[LDA] LuMn2Si2 [I4/mmm]: net moment = 0.63 μB per atom
[rev-vdW-DF2+U] Mg2Er [Fd-3m]: net moment = 1.03 μB per atom
[AM05] stannite Cu2MnSnS4 [I-42m]: net moment = 0.62 μB per atom [measured: saturation moment per atom 0.5875 μB (in a saturating field, 1.4 K, vibrating-sample magnetometry)]
[r2SCAN-L] pyrochlore Lu2V2O7, at 3 GPa: net moment = 0.18 μB per atom [measured: Lu2V2O7 (Fd-3m): net moment 0.176 μB/atom (at 5 K, by magnetisation measurements, on a polycrystal)]
[BEEF-vdW] Heusler NbCo2Al, +1.6% biaxial strain in the (001) plane: net moment = 0.50 μB per atom [measured: unstrained NbCo2Al (Fm-3m): saturation moment per atom 0.338 μB (at 4.2 or 5 K)]
[TM] HfZrMn4 [F-43m]: net moment = 0.50 μB per atom
[r²SCAN] CuAlF6 [R-3]: net moment = 0.25 μB per atom
[r2SCAN+rVV10] Cd2MnS3 [P63mc], +2% biaxial strain in the (11-20) plane (remark: not the ground state): net moment = 0.83 μB per atom
[GGA-PBEsol] CrMoCo8 [P4/m] (remark: doubtful): net moment = 0.69 μB per atom
[GGA-PBEsol] LuCoPO [P4/nmm], -0.75% biaxial strain in the (001) plane: net moment = 0.10 μB per atom
[r²SCAN] Sc2Mn2RuSn [C2/m]: net moment = 1.18 μB per atom
[r²SCAN] TmLa2O4I [P4/mmm]: net moment = 0.25 μB per atom